{"compound": "Sc4AsSe3", "space_group": "No. 139", "method": "r2SCAN", "B0 [GPa]": 87}
{"compound": "Cs2ScI5", "space_group": "P4/mmm", "system": "-0.75% uniaxial strain along [001]", "method": "HSE06", "remark": "doubtful", "effective mass of electrons [mₑ]": 2.28}
{"compound": "Ga5Sn2 intermetallic", "space_group": "No. 12", "method": "PBEsol", "ΔHf [eV per atom]": 0.03}
{"compound": "ScNaCs2Cl6 double perovskite", "system": "ε_biax = -2% in the (001) plane", "method": "rSCAN", "remark": "doubtful: the result may have an error that comes from the set-up or the analysis", "effective mass of electrons [mₑ]": 2.67}
{"compound": "C7H5Br2NO2", "space_group": "P-1", "method": "r2SCAN+rVV10", "V/N [Å³/atom]": 11.8, "experimental value": "volume 12.35 Å³/atom (293 K, diffraction)"}
{"compound": "Nb3Ru4In intermetallic", "space_group": "No. 166", "method": "vdW-DF3-opt2", "ΔHf [eV per atom]": -0.21}
{"compound": "CrCu2 intermetallic", "space_group": "No. 139", "method": "r2SCAN", "computed electronic band gap [eV]": 0.00}
{"compound": "Ra4SrTe5", "space_group": "R-3m", "method": "PBEsol", "ΔHf [eV per atom]": -1.66}
{"compound": "Co2Pd2Cu3 intermetallic", "space_group": "No. 44", "system": "uniaxial [100] strain of +1%", "method": "PBEsol", "computed electronic band gap [eV]": 0.00}
{"compound": "Cr3Ta2C2N3", "space_group": "No. 156", "system": "ε_biax = -2.25% in the (0001) plane", "method": "PBEsol", "average DOS within approximately ±0.2 eV of the Fermi level [states/eV per atom]": 0.230, "energy difference ΔE with respect to the unstrained lattice [meV/atom]": 22.67, "half-trace of the in-plane stress tensor (compression negative) [GPa]": -17.98}
{"compound": "Ti2Pt6B (titanium platinum boride)", "space_group": "No. 225", "method": "LDA", "magnetization M [μ_B/atom]": 0.26}
{"compound": "15R-ZnS", "system": "(0001) biaxial strain, ε∥ = +4.5%, ε⊥ = 0", "method": "TPSS", "computed Eg^dir [eV]": 1.917, "experimental value": "unstrained ZnS (sphalerite, F-43m): band gap 3.6 eV"}
{"compound": "Sr2MgAl7 intermetallic", "space_group": "No. 115", "method": "PBEsol", "ΔHf [eV per atom]": -0.21}
{"compound": "Zr3PtNiAgAl3", "space_group": "P-62m", "method": "LDA", "remark": "doubtful: it includes the strain energy of another functional's geometry", "total energy with respect to the P-6-ordered phase [meV/atom]": -1.271}
{"compound": "HfZr2Pt4As4 (hafnium zirconium platinum arsenide)", "space_group": "No. 121", "method": "PET-OMAD-S (machine-learned potential)", "B0 [GPa]": 112}
{"compound": "Ga3NAs2", "space_group": "P3m1", "method": "LAK", "average DOS within approximately ±0.4 eV of the Fermi level [states/eV per atom]": 0.066}
{"compound": "Zr2Ti2C3 (zirconium titanium carbide)", "space_group": "No. 12", "method": "PET-OMat-S (machine-learned potential)", "ΔHf [eV per atom]": -0.84}
{"compound": "FeRh4AuGa2 intermetallic", "space_group": "No. 123", "system": "(001) biaxial strain, ε∥ = +3%, ε⊥ = 0", "method": "LDA", "energy difference ΔE with respect to the unstrained lattice [meV/atom]": 32.45, "half-trace of the in-plane stress tensor (compression negative) [GPa]": 11.87}
{"compound": "GaYCO", "space_group": "No. 166", "method": "SevenNet-0 (machine-learned potential)", "elastic modulus C44 [GPa]": 65.32, "polycrystalline Poisson's ratio ν (Hill average)": 0.303, "longitudinal acoustic velocity (polycrystalline average) [km s⁻¹]": 6.664, "polycrystalline shear wave velocity [km s⁻¹]": 3.540, "θD from elastic constants [K]": 489.9}
{"compound": "Mg2PbCl6 (magnesium lead chloride)", "space_group": "No. 162", "method": "r2SCAN", "ΔHf [eV per atom]": -1.88}
{"compound": "SrHOCl", "space_group": "No. 186", "method": "HSE06", "computed electronic band gap [eV]": 6.55}
{"compound": "Pb2SrCaTe4", "space_group": "P2/m", "method": "evGW@r2SCAN", "computed electronic band gap [eV]": 2.39}
{"compound": "GaIn2BNP3", "space_group": "No. 1", "system": "ε_biax = -1% in the (010) plane", "method": "PBEsol", "remark": "doubtful: the gap is so narrow that the bands may be inverted", "effective mass of electrons [mₑ]": 0.27}
{"compound": "Ag7Zn3 intermetallic", "space_group": "No. 12", "system": "ε_biax = -3% in the (001) plane", "method": "r2SCAN+D4", "average DOS within approximately ±0.2 eV of the Fermi level [states/eV per atom]": 0.233, "energy difference ΔE with respect to the unstrained lattice [meV/atom]": 10.44, "half-trace of the in-plane stress tensor (compression negative) [GPa]": -3.360}